DFT results

With PBE0, we obtain for trigonal ordered Hg0.5Zn0.5Te [P3m1] a calculated band-gap energy of 1.42 eV.

Calculations on the (0001) facet of MgSiO3 ilmenite (13.7 Å film) with PBE yield a calculated band-gap energy of 4.05 eV. As measured, bulk MgSiO3 (enstatite, Pbca) has a band gap of 8.8 eV (300 K, normal-incidence specular reflectance).

With LAK, we obtain for ZrTiO4 [Pc] (remark: doubtful: it includes the strain energy of another functional's geometry) a formation energy from the elements of -3.59 eV per atom. When ZrTiO4 (Pbcn) is measured, the formation enthalpy is -3.4964 eV/atom (298 K).

With PBE, we obtain for the (0001) facet of 2H-Au (9.6 Å film) (remark: doubtful) an average DOS within approximately ±0.2 eV of the Fermi level of 0.301 states/eV per atom.

Calculations on the (001) facet of B-phase VO2 (12.3 Å film) with MACE-MPA-0 (machine-learned potential) yield an E_surf of 0.55 J/m^2.

Calculations on a neutral Au vacancy in orthorhombic Pd2Au [Immm] (27-atom cell) with rev-vdW-DF2 (remark: doubtful) yield an average DOS within approximately ±0.4 eV of the Fermi level of 1.130 states/eV per atom.

With PBEsol, we obtain for trigonal ZrTa2C3 [P-3m1] an average DOS within approximately ±0.4 eV of the Fermi level of 0.279 states/eV per atom.

Calculations on BiSbI6 [R-3] with PET-OMat-S+D3(BJ) (machine-learned potential) yield a bulk modulus B of 11 GPa.

Calculations on the (10-10) facet of trigonal Sc2AlN3 [P-3m1] (5.4 Å film) with PBE yield an electron affinity of 3.08 eV.

With HSE06@PBE, we obtain for Ga3AlN4 [Cm] a calculated smallest direct gap of 3.993 eV. In experiments on Ga3AlN4 (alloy, P63mc), the band gap is 3.95 eV (film, 106 nm, 300 K, spectroscopic ellipsometry).

Calculations on a Mn dopant on a Re site in tetragonal Re2Al [I4/mmm] (1 in 18) with revPBE (remark: doubtful: it includes the strain energy of another functional's geometry) yield a substitution energy E_sub of 0.22 eV.

Calculations on the (111) facet of antifluorite Mg2Pb (4.0 Å film) with PW91 (remark: doubtful: it includes the strain energy of another functional's geometry) yield an E_surf of 0.46 J/m^2.

Calculations on a 2D sheet of monoclinic GeP [C2/m] (2 layers) with PBE0@PBE yield an ionization energy of 5.40 eV.

Calculations on a neutral Hf vacancy in HfCoNiSi2 [I-4m2] (25-atom cell) with PBEsol yield an average DOS within approximately ±0.4 eV of the Fermi level of 0.672 states/eV per atom.

Calculations on a sheet of NbWMo2S8 [Pm] (1 layer) with PBE+D3(BJ) yield an average DOS within approximately ±0.2 eV of the Fermi level of 0.322 states/eV per atom.

With r²SCAN, we obtain for the (001) facet of tetragonal AgReO4 [I4_1/a] (5.8 Å film) an electron affinity of 5.09 eV.

Calculations on tetragonal NbTiCN [I-4m2] with revPBE yield a calculated band-gap energy of 0.00 eV.

Calculations on a neutral Ti vacancy in orthorhombic ordered Hf0.5Ti0.5Si2 [Amm2] (under -2.4% of biaxial strain in the (010) plane (on the ordered crystal's own axes), 30-atom cell, from the pure elements) with PET-MAD-S 1.6 (machine-learned potential) yield a formation energy of 3.03 eV.

With PBE, we obtain for In substituting for Si (site 4 of 8) in GeSi2 [P1] (1 in 16) a substitution energy E_sub of 1.11 eV.

With PBE+D3(BJ), we obtain for a 2D sheet of hexagonal NbSeTe [P6_3mc] (3 layers) an average DOS within approximately ±0.2 eV of the Fermi level of 1.019 states/eV per atom.

Calculations on a sheet of HfZrSe4 [P21/m] (2 layers) with PBE+D3(BJ) yield an average nearest-neighbor distance ⟨dNN⟩ of 2.674 Å, a thickness excluding van der Waals radii of 9.266 Å and an average interlayer spacing of 6.077 Å.

Calculations on a (100) thin film of NbWSi4 (about 8 Å thick ({001} on the underlying tetragonal axes)) with PBEsol yield an electron work function of 4.30 eV.

Calculations on anti-CdI2-type Ag2F with LDA yield a V/N of 13.9 Å³/atom. Measurements on Ag2F (P-3m1) find a volume of 14.56 Å³/atom (diffraction).

Calculations on an In dopant on a Si site (next to 1 Mo, 3 Nb, 9 Si and 1 Ti) in orthorhombic TiNb2MoSi8 [C222] (1 in 16) with r²SCAN yield an average DOS within approximately ±0.4 eV of the Fermi level of 0.354 states/eV per atom.

Calculations on the (001) facet of cubic Fe [Fm-3m] (8.5 Å film) with r²SCAN (remark: doubtful) yield an E_surf of 3.79 J/m^2. When Fe (α (bcc), Im-3m) is measured, the mean surface energy is 2.2 J/m².

With MACE-MPA-0 (machine-learned potential), we obtain for O substituting for P in a sheet of P (under +0.8% of biaxial strain in its plane, 1 in 32) a substitution energy E_sub of -1.03 eV.

With PBE, we obtain for orthorhombic MnCoSi [Pnma] a V/N of 11.9 Å³/atom. Experiment gives it a volume of 12.27 Å³/atom (diffraction).

Calculations on a neutral Pd vacancy in C15 Laves phase BaPd2 [Fd-3m] (24-atom cell) with r²SCAN yield a mean radial displacement of the defect's first coordination shell (positive outward) of 0.033 Å and a maximum host-atom displacement Δr_max of 0.053 Å.

Calculations on a neutral Cd-on-Os antisite (next to 5 Cd, 4 Os and 4 Si) in Os4Cd3Si3 [C2/m] (30-atom cell) with PBEsol yield an average DOS within approximately ±0.4 eV of the Fermi level of 0.517 states/eV per atom.

Calculations on a neutral Cu antisite on the Ga site in trigonal ordered CuAl0.5Ga0.5O2 [P-3m1] (32-atom cell, from the pure elements) with MACE-MPA-0+D3(BJ) (machine-learned potential) yield a formation energy of 3.68 eV.

Calculations on neutral H in an interstitial position in monoclinic ZrO2 [P2_1/c] (24-atom cell, Zr-rich) with optB88-vdW (remark: doubtful: it includes the strain energy of another functional's geometry) yield a formation energy of 2.12 eV.

Calculations on a (0001) thin film of Si3N4 (about 7 Å thick, with Sb for the outermost N) with PBE yield an ionization energy of 5.22 eV.